First-principles data

Cd2SeTe (R3m) / HSE06+D4+SOC / calculated E_gap: 0.74 eV
ScN (P63mc), on the lattice of InN / PBEsol / calculated E_gap: 2.76 eV; vs experimental value: unstrained ScN (Fm-3m): band gap 0.9 eV
WMo3O12 (Pm), -0.75% uniaxial strain along [100] / HSE06@PBE / calculated E_gap: 2.85 eV
WS3 (tungsten trisulfide) (Pm-3m, #221), at 4 gigapascals / SCAN / calculated E_gap: 0.00 eV
MgPbSSe (R3m, #160) / r2SCAN / calculated E_gap: 1.07 eV
CsBa2AsCl2 (P-6m2, #187), under uniaxial strain of +2.25% in the [11-20] direction / GW (G0W0 from PBE) / calculated E_gap: 1.72 eV
tetragonal tungsten disilicide (I4/mmm, #139), (001) plane strained biaxially by -3.6% / LDA / calculated E_gap: 0.00 eV; vs experimental value: WSi2 (hexagonal, P6222): band gap 0.4 eV (film, from temperature dependence of resistivity, resistivity versus temperature)
InGaAlP3 (Imm2, #44), (001) plane strained biaxially by +1% / HSE06@PBE / calculated E_gap: 2.19 eV
CdZnSe2 (P3m1) / LDA / calculated E_gap: 0.52 eV; vs experimental value: CdZnSe2 (alloy, F-43m): band gap 2.1 eV (experimental value quoted from Adachi's 2009 compilation)
cubic perovskite LAO, (001) plane strained biaxially by +2% / HSE06 / calculated E_gap: 4.45 eV; vs experimental value: unstrained LaAlO3 (R-3c): band gap 5.6 eV (single crystal, optical measurement)
Hg3SiTe (Pmmm, #47) / LDA (VWN) / calculated E_gap: 0.00 eV
chalcopyrite copper indium diselenide (I-42d, #122), under uniaxial strain of +2% in the [001] direction / HSE06 / calculated E_gap: 0.60 eV; vs experimental value: unstrained CuInSe2 (chalcopyrite, I-42d): band gap 1.04 eV (300 K)